First-principles data

DFT-HSE06 gives tetragonal Cd2AsI [I-42d, no. 122] a calculated Eg of 1.52 eV.
DFT-r2SCAN gives rhombohedral TiNbC [R3m, no. 160] a magnetization M of 0.00 μB per atom.
Measurements on TlAlF4 (I4/mcm) find a volume of 14.11 Å³/atom (diffraction). DFT-HSE06 predicts that TlAlF4 [I4/mcm] has a mean atomic volume of 14.3 Å³/atom.
DFT-HSE06 predicts that CsLiHfTe3 [Cmcm] has a calculated smallest valence-to-conduction band separation at the same k-point of 1.00 eV.
DFT-PBE predicts that hexagonal Ba3NTe [P6_3/mmc, no. 194] has an ωp,min over all directions of 2.59 eV, a plasma frequency maximized over polarization directions of 2.68 eV, an RMS Fermi velocity vF,rms of 3.27 10⁵ m/s, a resistivity–mean free path product of 24.5 10⁻¹⁶ Ω m², a product of bulk resistivity and mean free path along the most favourable axis of 23.1 10⁻¹⁶ Ω m² and a ρ0λ along the worst transport axis of 25.3 10⁻¹⁶ Ω m².
a fit to the RPA's screening (on r2SCAN's bands) gives tetragonal LiAlI4 [I-4, no. 82] a range-separation parameter μ of 1.13 Å⁻¹.
DFT-r2SCAN gives monoclinic LiBiSiO5 [Cc, no. 9] a D_calc of 5.28 g/cm^3, an E_compound − E_competing phases of 93 meV atom⁻¹ and a cohesive energy (E_coh) of 4.78 eV per atom.
r2SCAN+U predicts that FeAlO3 [R3c] has a ΔEf of -2.52 eV per atom.
Measurements on Rb2SiF6 (Fm-3m) find a density of 3.332 g/cm³ (293 K). DFT-r2SCAN gives cubic Rb2SiF6 [Fm-3m, no. 225] a D_calc of 3.50 g/cm^3, an E_compound − E_competing phases of -85 meV atom⁻¹ and a cohesive energy (E_coh) of 4.69 eV per atom.
r2SCAN+rVV10 gives rhombohedral Li3GeSb3Te7 [R3, no. 146] an electron effective mass m* of 0.18 m_e.
DFT-r2SCAN predicts that RhH2 [Fm-3m] has a calculated Eg of 0.00 eV.
DFT-r2SCAN gives tetragonal AgZnAuI4 [I-4, no. 82] a ΔEf of -0.37 eV per atom.
r2SCAN+U predicts that ilmenite-type MnSnO3 [R-3] has a largest atomic magnetic moment of 4.21 Bohr magnetons, a μ0M of 0.00 T and an energy change from FM to the most stable non-FM ordering of -13 meV per magnetic atom.
DFT-r2SCAN gives NaVWO6 [Cm] a frequency of the highest optical mode at q = 0 neglecting LO–TO splitting of 1002 1/cm, a phonon frequency ω of the strongest Raman-active mode with 120 < ω < 400 cm⁻¹ of 121 1/cm, a Raman efficiency of the most intense line between 120 and 400 cm⁻¹ of 198.1 10⁻⁹ per cm and steradian, a differential Raman cross-section per unit volume summed over all non-LO lines between 120 and 400 cm⁻¹ of 1016.2 10⁻⁹ per cm and steradian and an integrated intensity of the strongest Raman peak between 120 and 400 cm⁻¹ relative to the whole spectrum of 11 %.
DFT-PBEsol predicts that WBeB [P63/mmc] has a D_calc of 12.32 g/cm^3 and an electronic density of states at the Fermi level N(EF) of 0.26 per eV per atom.
DFT-r2SCAN predicts that Mg3BiSb [P3m1] has a calculated Eg of 0.43 eV.
DFT-HSE06 gives antifluorite K2PtBr6 a calculated smallest valence-to-conduction band separation at the same k-point of 2.12 eV.
r2SCAN+rVV10 gives tetragonal Li2CdGeTe4 [I-42m, no. 121] a ΔEf of -0.58 eV per atom.
G0W0 with spin-orbit coupling gives Cs2S2 [Immm] a calculated Eg of 3.92 eV.
r2SCAN+D4 gives monoclinic Bi2CdS4 [C2/m, no. 12] a magnetization M of 0.00 μB per atom.
DFT-r2SCAN gives orthorhombic NiSnSe [Pca2_1, no. 29] a magnetization M of 0.00 μB per atom.
r2SCAN+rVV10 predicts that orthorhombic LiIO2F2 [Cmcm, no. 63] has a frequency of the highest optical mode at q = 0 neglecting LO–TO splitting of 863 1/cm, a phonon frequency ω of the strongest Raman-active mode with 120 < ω < 400 cm⁻¹ of 130 1/cm, a Raman efficiency of the most intense line between 120 and 400 cm⁻¹ of 99.0 10⁻⁹ per cm and steradian, a differential Raman cross-section per unit volume summed over all non-LO lines between 120 and 400 cm⁻¹ of 188.1 10⁻⁹ per cm and steradian and an integrated intensity of the strongest Raman peak between 120 and 400 cm⁻¹ relative to the whole spectrum of 7 %.
PBEsol, for the best-conducting or the mean polarisation predicts that hexagonal SrCu [P6_3/mmc, no. 194] (wavelength: 555, thickness: 10) has an energy of the lowest-lying plasmon mode for the most conducting or the mean polarization of 5.48 eV.
In the lab, Fe4N (Pm-3m) shows an ordered moment of 2.98 μB (γ' antiperovskite, for Fe, corner site Fe I) and a saturation magnetisation of 1.74 T (298 K). DFT-PBE gives γ′-Fe4N [Pm-3m] a largest atomic magnetic moment of 2.99 Bohr magnetons, a μ0M of 2.13 T, an absolute DOS spin polarization at EF of 56 % and an energy change from FM to the most stable non-FM ordering of 18 meV per magnetic atom.
DFT-r2SCAN gives monoclinic K2ThO3 [C2/c, no. 15] a magnetization M of 0.00 μB per atom.
r2SCAN+rVV10 predicts that hexagonal Ti2Ga [P6_3/mmc, no. 194] (remark: the magnetic order is undecided) has a largest atomic magnetic moment of 0.32 Bohr magnetons, a μ0M of 0.15 T, an absolute DOS spin polarization at EF of 18 % and an energy change from FM to the most stable non-FM ordering of 0.0 meV per magnetic atom.
r2SCAN, for the best-conducting or the mean polarisation predicts that NaSr3Bi4I2 [I4/mmm] has an energy of the lowest-lying plasmon mode for the most conducting or the mean polarization of 10.64 eV.
linear response in PBEsol predicts that rhombohedral Rh3HgInS2 [R-3m, no. 166] has a λ of 0.42.
r2SCAN+rVV10 gives orthorhombic Tl2W2O7 [Amm2, no. 38] a frequency of the lowest Γ-point optical mode of 14 1/cm and a frequency of the highest optical mode at the Γ point (LO–TO splitting included) of 927 1/cm.
r2SCAN+rVV10 gives BaIn4I6 [I4/mmm] a dn_avg/dP of 81.98 10⁻³ per GPa, a stress-optical constant C_max of 114.2 per TPa, a maximum M2 (longitudinal acoustic mode) of 207.99 10⁻¹⁵ s³/kg and a maximum Brillouin figure of merit n⁷p²/(ρv) of 2047.4 10⁻⁹ m² s/kg.
r2SCAN+rVV10 gives tetragonal Ca3In4N2 [I4/mmm, no. 139] a magnetization M of 0.00 μB per atom.
DFT-r2SCAN predicts that cubic perovskite MgCoH3 has a ΔEf of -0.21 eV per atom.